First-principles data

| formula | symmetry | case | experiment | theory | remark | result |
|---|---|---|---|---|---|---|
| Zr₄CuHg | P4/mmm | - | - | SevenNet-l3i5 (machine-learned potential) | - | compression modulus 94 GPa |
| TiNbO4 | Cmmm | (100) surface, 9.9 Å film | - | PBEsol | - | surface formation energy 0.95 J/m^2 |
| gamma-TiAl | P4/mmm | - | - | PBEsol | - | density of states within about 0.2 eV of the Fermi energy 0.899 states/eV per atom; average Fermi velocity 3.734 10⁵ m/s |
| hcp Al | P6₃/mmc | (11-20) face, d_slab = 8.5 Å | Al (fcc, Fm-3m): work function = 4.2 eV (photoelectric) | PBEsol | - | electron work function 4.08 eV |
| 2H-WTe₂ | - | - | WTe2 (1T' monolayer, Pmn21): band gap = 0.06 eV (monolayer, film, doped, ARPES) | GW (G0W0 from LDA) | - | calculated band gap Eg 1.12 eV |
| MoO₃-II | - | atomically thin sheet, 2-layer slab | - | vdW-DF-cx | - | cleaving energy 0.36 J/m^2 |
| Heusler LiAg₂Sn | Fm-3m | (110) face, d_slab = 6.9 Å | - | PBEsol | - | density of states within about 0.2 eV of the Fermi energy 0.396 states/eV per atom |
| VO₂ | - | (100)-oriented slab, ca. 11 Å thick, outermost oxygen exchanged for sulfur | - | PBEsol | - | average nearest-neighbor distance ⟨dNN⟩ 1.901 angstrom; separation of the outermost nuclei along the surface normal 12.18 angstrom; nearest-neighbour separation between a substitutional atom and the host film 2.251 angstrom |
| PtCu₅ | C2/m | (100) face, d_slab = 20.9 Å | - | r2SCAN | - | average nearest-neighbor distance ⟨dNN⟩ 2.503 angstrom; film thickness (nucleus to nucleus) 19.02 angstrom; shortest interatomic distance d_min 2.432 angstrom |
| InScO3 | R3c | - | - | PBEsol | - | E_form -2.59 eV per atom |
| Sn₂Si₆Ge₅C₃ | C2 | - | - | MACE-MPA-0 (machine-learned potential) | doubtful: it relaxed to a cell whose proportions differ from the given one's by over 8% | compression modulus 79 GPa |
| ScCuSi | P-62m | - | - | r2SCAN | - | calculated band gap Eg 0.00 eV |
| Zn6SeS2Te3 | P31m | - | - | PET-MAD-S 1.6 (machine-learned potential) | - | E_form -0.72 eV per atom |
| Ti3CN2 | P-3m1 | - | - | PBEsol | - | cell parameter a 2.995 angstrom; c lattice constant 7.339 angstrom; mass density 5.347 g/cm^3; average nearest-neighbor distance ⟨dNN⟩ 2.109 angstrom; shortest interatomic distance d_min 2.104 angstrom |
| cubic SrF₂ | - | oxygen atom occupying a fluorine lattice site, 1-in-16 replacement | - | PBEsol | - | total magnetic moment per cell 1 μ_B; maximum spin magnetic moment on a single atom 0.491 μ_B |
| InGaSe2 | Cm | sheet, 2 layers | - | vdW-DF2 | - | CBM effective mass 0.14 m₀ |